CrIr5 [P-62m]; HISS; density of states N(E) averaged over approximately E_F ± 0.2 eV 0.479 states/eV per atom
AlNiCu4 [P4/mmm]; DFT (r2SCAN); volume per atom 11.7 Å^3/atom
CaMoN2 [P6_3/mmc]; hybrid DFT (HSE06); calculated minimum direct band gap 1.752 eV
LiAgTa2S6 [R3]; DFT-PBEsol (remark: without LO-TO splitting); top zone-centre optical mode 454 cm^-1
BaSbAs [Amm2]; rMS-RPBEl; ΔH_f -0.82 eV/atom
BePbN2 [I-42d]; hybrid DFT (HSE06); volume per atom 11.7 Å^3/atom
TaSe2 [R-3m], +2% biaxial strain in the (0001) plane; HSE06+D3(BJ) (remark: without LO-TO splitting); top zone-centre optical mode 278 cm^-1
V5Co [P4/mmm]; DFT (r2SCAN); lowest Γ-point phonon frequency excluding acoustic modes (imaginary reported as negative) 96.09 cm^-1
AgAlO2 [P63/mmc], -1% biaxial strain in the (0001) plane; DFT-PBEsol; calculated minimum direct band gap 2.597 eV
V4GePN2 [P-6m2]; PET-OMat-S (machine-learned potential); elastic modulus C44 122.6 GPa; ν_VRH 0.281; speed of sound (longitudinal, polycrystalline) 7.206 km s⁻¹; isotropic aggregate V_S 3.974 km s⁻¹; Debye temperature (elastic) 585.2 K
NiPtAl2 [I-4m2]; r2SCAN+rVV10; density of states N(E) averaged over approximately E_F ± 0.2 eV 0.226 states/eV per atom; avg. Fermi velocity v_F 8.160 10⁵ m/s
Hf2FeZn3 [R-3m]; DFT-PBEsol; magnetic moment per atom 0.00 μB per atom
VCuGa2 [P4/mmm]; DFT (r2SCAN); room-temperature resistivity 8.8 uOhm cm
LiInS2 [I4/mcm]; TASK (remark: doubtful); average electron effective mass 0.54 mₑ
fluorite-type CoSi2 [Fm-3m]; DFT (r2SCAN) (remark: doubtful); density of states N(E) averaged over approximately E_F ± 0.4 eV 0.299 states/eV per atom
Ca2PtPd [Fm-3m]; PET-OMAD-S (machine-learned potential); bulk modulus B_0 68 GPa
Hf3Se2Te4 [P-3m1]; r2SCAN+D3(BJ); volume per atom 28.8 Å^3/atom
Hf2CS MAX phase [P63/mmc]; DFT-PBEsol; room-temperature resistivity 11.9 uOhm cm
Ruddlesden-Popper Sr2MnO4, +2.4% biaxial strain in the (100) plane; DFT (LDA) (remark: not the ground state); magnetic moment per atom 0.43 μB per atom
Sr2AlTaO6 [I4/m], on the lattice of Sr2AlBiO6; hybrid DFT (HSE06) (remark: doubtful); lowest Γ-point phonon frequency excluding acoustic modes (imaginary reported as negative) 48.01 cm^-1
tilasite (CaMgAsO4F), at 8 GPa; DFT (r2SCAN); lowest Γ-point phonon frequency excluding acoustic modes (imaginary reported as negative) 58.30 cm^-1; mean electronic dielectric constant ε_∞ 2.873; long-wavelength refractive index n_∞ averaged over polarisation directions 1.695; vs experimental value: CaMgAsO4F (tilasite, C2/c) at ambient pressure: refractive index = 1.66 (single crystal, at 589 nm, single listed index)
chalcopyrite ZnGeAs2, -3% uniaxial strain along [100]; hybrid DFT (HSE06); volume per atom 22.5 Å^3/atom; vs experimental value: unstrained ZnGeAs2 (I-42d): volume = 22.40 Å³/atom (diffraction)
Hf3ZrCN3 [Immm]; DFT-PBEsol; Debye temperature (elastic) 560.3 K
Ti2SiPTe2 [P-4m2], on the lattice of Hf2SiPTe2; r2SCAN+D3(BJ); lowest Γ-point phonon frequency excluding acoustic modes (imaginary reported as negative) 63.69 cm^-1
InGa2Al3As4Sb2 [Cm]; DFT-PBEsol; volume per atom 25.6 Å^3/atom
Al2Ga2PAs3 [Pmm2]; GFN1-xTB (tight binding); volume per atom 22.5 Å^3/atom
SrSnS2 [Cm]; DFT (r2SCAN); average electron effective mass 0.19 mₑ
Ga2TeS [P6_3mc]; DFT (LDA); hole effective mass m_h* harmonically averaged over directions 0.322 mₑ; isotropic shear modulus μ (Hill approximation) 18.73 GPa; isotropic Young's modulus in the Voigt–Reuss–Hill (VRH) scheme 47.05 GPa; elastic modulus C11 91.91 GPa; elastic modulus C12 24.12 GPa
Cu2PS4 [I-42m], +1.2% biaxial strain in the (001) plane; DFT (r2SCAN) (remark: without LO-TO splitting); top zone-centre optical mode 521 cm^-1
B4AsP3 [P-43m]; DFT (LDA); bulk modulus B_0 170 GPa
AgTlTe [Cmcm]; WC (remark: doubtful: it includes the strain energy of another functional's geometry); relative total energy (Pnma phase taken as zero) 1.86 meV atom⁻¹
Ti3ZnC2 MAX phase; PET-MAD-S 1.6 (machine-learned potential); elastic modulus C44 76.10 GPa; ν_VRH 0.254; speed of sound (longitudinal, polycrystalline) 7.122 km s⁻¹; isotropic aggregate V_S 4.091 km s⁻¹; Debye temperature (elastic) 583.5 K